crystal, symmetry, case, method, remark, result, measured
KCu3Se2 (potassium copper selenide), "P-3m1, trigonal", -, evGW@r2SCAN, -, computed smallest direct gap 2.188 eV, -
CuNa2PS4, "I-42m, tetragonal", -, HSE06, without LO-TO splitting, top zone-centre optical mode 544 cm-1, -
GeCdSn2SbAs3, "Cm, monoclinic", -, GGA-PBEsol, -, average volume per atom 28.9 Å³ per atom, -
BaCu2HfS4 (barium copper hafnium sulfide), "I222, orthorhombic", -, evGW0@r2SCAN, -, computed energy gap 2.27 eV, -
intermetallic TaRh2Al, "P4/mmm, tetragonal", -, MS2, doubtful: it includes the strain energy of another functional's geometry, formation energy from the elements -0.83 eV atom⁻¹, -
KTaF6, R-3, -, LDA, -, formation energy from the elements -3.40 eV atom⁻¹, -
HfZnS2O, "Cc, monoclinic", -, LDA, -, directional harmonic mean hole mass ⟨1/mh*⟩⁻¹ 0.509 m_0; G_VRH 45.26 GPa; aggregate Young's modulus Y (VRH) 121.6 GPa; highest phonon frequency at q = 0 for the cell used in the calculation 702.4 cm-1; Hill-averaged Poisson ratio 0.343; longitudinal wave velocity of the polycrystalline aggregate 5.393 km s⁻¹, -
Ti3AuN, Pm-3m, -, r²SCAN, -, lattice parameter along the a axis 4.116 Å; ρ 8.441 g/cm³; mean nearest-neighbor separation 2.229 Å; minimum first-shell coordination distance d_min of N 2.058 Å; longest N bond length in the first coordination shell 2.058 Å, -
GeAs2S4, "R-3m, rhombohedral", -, rVV10, -, formation energy from the elements -0.25 eV atom⁻¹, -
CsAlSe3 (cesium aluminum selenide), "Cc, monoclinic", -, BEEF-vdW, -, computed smallest direct gap 1.856 eV, -
wurtzite CdO, "P63mc, hexagonal", +4.5% (10-10) biaxial strain, vdW-DF3-opt2, -, E_strained − E_unstrained 15.79 meV atom⁻¹; average in-plane stress (tensile positive) 3.677 GPa, -
Cl, "Cmce, orthorhombic", external pressure of 4 GPa, optB86b-vdW, without LO-TO splitting, top zone-centre optical mode 448 cm-1, "Cl (Cmce) at ambient pressure: highest zone-centre phonon = 540 cm⁻¹ (15 K, Raman spectroscopy)"
LaCo2SnSi (lanthanum cobalt tin silicide), "I4mm, tetragonal", at the lattice parameters of LaCo2SiGe, GGA-PBEsol, without LO-TO splitting, top zone-centre optical mode 436 cm-1, -
body-centered tetragonal In, -, -, HSE03, -, N(E) within ~0.2 eV of EF 0.389 states/eV per atom; mean Fermi speed 17.19 10⁵ m/s, -
Mg2GaBiO6 (magnesium gallium bismuth oxide), "R3, rhombohedral", -4.5% (10-10) biaxial strain, GGA-PBEsol, -, E_strained − E_unstrained 40.46 meV atom⁻¹; average in-plane stress (tensile positive) -13.47 GPa, -
GeAs, C2/m, -, MS-B86bl, -, N(E) within ~0.4 eV of EF 0.051 states/eV per atom, -